Calculated properties

With PET-MAD-S 1.6+D3(BJ) (machine-learned potential), we obtain for C2H6N4Se2 (P21/c) a lowest optical phonon at the zone centre (negative if imaginary) of 56.71 cm⁻¹.
With PET-OMAD-S (machine-learned potential), we obtain for MoWSe6 (P4mm, no. 99) (remark: without LO-TO splitting) a highest zone-center phonon of 356 cm-1.
Calculations on Hf4GaS8 (F-43m) with HSE06 yield a calculated band gap of 0.0 eV.
With PBEsol, we obtain for YPdAu4 (F-43m) a calculated band gap of 0.0 eV.
With r2SCAN, we obtain for Pb2GaO3Br (P4/nmm) (at 9 GPa) a volume of 15 Å³/atom.
With MACE-MPA-0 (machine-learned potential), we obtain for Si3TeO8 (C2) a bulk modulus of 23 GPa.
Calculations on Sc4Ag2CuAl (R-3m, no. 166) with HSE06 (remark: doubtful: differences from other cells or methods may come from unequal k-meshes, smearings or other settings) yield an elastic constant C44 of 38.17 GPa.
With r2SCAN+rVV10, we obtain for PbNb6O16 (Amm2, no. 38) a formation energy of -2.8 eV/atom.
Calculations on C8H10P2 (P21/c) with PBEsol+D3(BJ) yield a calculated band gap of 3.6 eV.
With PBEsol, we obtain for AgTlGeF6 (F-43m) a mean electronic relative permittivity of 2.740, a long-wavelength refractive index (mean over directions) of 1.655 and a birefringence (extraordinary less ordinary index) of 0.000.
With PBEsol, we obtain for Au3SO4F (P-43m, no. 215) a lowest optical phonon at the zone centre (negative if imaginary) of -56.78 cm⁻¹.
Calculations on orthorhombic germanium monosulfide (Pnma, no. 62) (+3.6% shear deformation between [010] and [001]) with LDA yield a median energy of the optical transitions of 3.803 eV and a hole mass (harmonic mean over directions) of 1.119 m_e. In experiments on unstrained GeS (orthorhombic layered, Pnma), the hole mass is 1.59 m_e (along b, 77 K, ARPES).
With EAM (force field), we obtain for NiCu3Al3 (R3m, no. 160) (remark: doubtful: it relaxed to a cell whose proportions differ from the given one's by over 8%) an elastic constant C44 of 23.15 GPa, a Poisson's ratio (Hill average) of 0.365, a longitudinal speed of sound in a polycrystal of 4.559 km/s, a transverse speed of sound in a polycrystal of 2.099 km/s and an elastic Debye temperature of 292.8 K.
With MS0, we obtain for Ni4ZnGaN2 (P-6m2, no. 187) a calculated band gap of 0.0 eV.
With SevenNet-l3i5 (machine-learned potential), we obtain for CuAuSn6 (R-3) a volume of 25 Å³/atom.
Calculations on Ba2IrO4 (I4/mmm) (on the lattice of Sr2IrO4) with BEEF-vdW yield a density of states within about 0.2 eV of the Fermi level of 0.513 states/eV per atom.
With r2SCAN, we obtain for Ta4C3P (R-3m) a density of 13.30 g/cm³, a mean distance to the nearest neighbour of 2.257 Å, a lattice constant a of 3.199 Å, a lattice constant c of 33.41 Å and a mean distance from the Ta site to its first shell of neighbours of 2.226 Å.
Calculations on LiNbIrAl (F-43m) with HSE06 yield an electron effective mass of 0.28 m_e.
With HSE06, we obtain for Ca2MgO2I2 (C2/m, no. 12) a calculated smallest direct gap of 4.492 eV and a median energy of the optical transitions of 7.837 eV.
With r2SCAN, we obtain for LaAg5Se4 (C2/m, no. 12) ((100) plane strained biaxially by -0.8%) a lattice constant a of 8.721 Å, a lattice constant b of 14.27 Å, a lattice constant c of 4.366 Å, a density of 6.770 g/cm³, a mean distance to the nearest neighbour of 2.691 Å and a shortest distance from La to its first shell of neighbours of 3.018 Å.
Calculations on Ti2WAl2 (C2/m, no. 12) ((001) plane strained biaxially by -2.4%) with r2SCAN yield a longest distance from Ti to its first shell of neighbours of 3.336 Å and a strain normal to the (001) plane of 1.630 %.
Calculations on MnIrPt6 (I4/mmm, no. 139) ((001) plane strained biaxially by +2.4%, remaining dimensions unchanged) with r2SCAN yield a magnetic moment of 0.0 μB/atom.
With HSE06+D3(BJ), we obtain for C6H14P4O4Te2 (P-1, no. 2) a calculated smallest direct gap of 1.183 eV and a hole mass (harmonic mean over directions) of 1.716 m_e.
Calculations on CmO2 (Fm-3m) (-1.5% biaxial strain in the (111) plane) with PBEsol+U (remark: doubtful) yield a density of states within about 0.2 eV of the Fermi level of 0.545 states/eV per atom, a mean Fermi velocity of 2.171 10⁵ m/s and a spin polarisation near the Fermi level of 100 %.